First-principles data

crystal, symmetry, case, functional, remark, result, observed
rhombohedral Al2GeO6Zn, "R3, No. 146", -, SevenNet-l3i5+D3(BJ) (machine-learned potential), -, enthalpy of formation -2.4 eV/atom, -
ScPd2Ni, P4/mmm, spins ferromagnetic, BEEF-vdW, doubtful: it includes the strain energy of another functional's geometry, enthalpy of formation -0.6 eV/atom, -
rhombohedral HgMg2Se4Zn, "R3m, No. 160", -, PET-OMat-S (machine-learned potential), -, single-crystal elastic constant C44 14.42 GPa; Poisson's ratio (Voigt–Reuss–Hill average) 0.337; longitudinal wave velocity of the polycrystalline aggregate 3.754 km s⁻¹; polycrystalline transverse sound velocity 1.862 km s⁻¹; elastic-constant Debye temperature TD 207.3 K, -
monoclinic Ga4Y5, "C2/m, No. 12", -, HSE, doubtful: it includes the strain energy of another functional's geometry, enthalpy of formation -0.7 eV/atom, -
AlB2Fe2 MAB phase, -, under uniaxial strain of +3.6% in the [100] direction, MS-PBEl, -, net magnetic moment μ 0.6 Bohr magnetons per atom, "unstrained AlB2Fe2 (orthorhombic AlB2Fe2 type, Cmmm): saturation moment per atom = 0.5 μB (powder, SQUID magnetometry)"
monoclinic B3InN3Sb, "Cm, No. 8", -, HSE, doubtful: it relaxed to a cell whose proportions differ from the given one's by over 8%, enthalpy of formation -0.8 eV/atom, -
monoclinic Ga3N8Sc5, "P2/m, No. 10", -, r²SCAN, -, cell volume per atom 11 Å^3/atom, -
rhombohedral Br2Cl2NaY, "R3m, No. 160", -, PET-OMat-S (machine-learned potential), -, minimum optical phonon frequency ω_min at the Γ point (imaginary modes negative) 45.80 cm^-1, -
tetragonal Al2CrFe5, "I4/mmm, No. 139", under uniaxial strain of +1.2% in the [001] direction, DFT-LDA, -, net magnetic moment μ 0.4 Bohr magnetons per atom, -
monoclinic C2HgN2Se2, "C2/m, No. 12", -, rev-vdW-DF2, -, me* 0.67 m_0, -
tetragonal BaHSe2Y, "P4/mmm, No. 123", constrained to the BaYSe2F lattice, r²SCAN, -, theoretical lowest direct bandgap 2.319 eV, -
Pb2KCuS2F2, P-4m2, -, r²SCAN, -, cell volume per atom 20 Å^3/atom, -
trigonal As3Ga8Sb5, "P3m1, No. 156", "+0.75% shear, axes [11-20] and [1-100]", HSE, -, theoretical band-gap energy 0.0 eV, -
Cd4HgSe5, I-4, -, r²SCANh, -, theoretical lowest direct bandgap 1.162 eV, -
monoclinic HgMg2S2Te, "Cm, No. 8", -, CAM-B3LYP, -, theoretical lowest direct bandgap 4.622 eV, -
rhombohedral AsCaIZn, "R-3m, No. 166", -, r²SCAN+D4, -, me* 0.15 m_0, -